Calculated properties

formula & space group & system & theory & remark & result & measured \\
\hline
Ca$_3$K$_2$Rb$_2$Sb$_4$Sr & Fmm2, #42 & - & PBEsol & - & static dielectric constant 13 & - \\
Lu$_2$NiRh & P4/mmm, #123 & - & PET-OMat-S (machine-learned potential) & - & bulk modulus 106 GPa & - \\
NbV4Ge & Cmmm, #65 & - & OFR2 & doubtful: it includes the strain energy of another functional's geometry & energy of mixing from V5Ge and Nb5Ge in the Cmmm structure 52.75 meV/atom & - \\
Cr3Si-type Mo$_3$Sn & - & under biaxial strain of -3% in the (001) plane, other dimensions fixed & HISS & - & calculated band gap 0.0 eV & - \\
In2O3 & Pbcn & -3% biaxial strain in the (010) plane & HSE06 & - & volume 12 Å³ per atom & unstrained In2O3 (R-3c): volume 12.61 Å³/atom (diffraction) \\
ordered Mg$_{0.5}$Hg$_{0.5}$S & Cm, #8 & - & PBEsol & - & static dielectric constant 18 & - \\
AgBiIn$_2$Sn & P3m1, #156 & - & OFR2 & - & density of states within about 0.2 eV of the Fermi level 0.462 states/eV per atom & - \\
Au$_4$InPd & C2/m, #12 & - & HSE06 & - & volume 18 Å³ per atom & - \\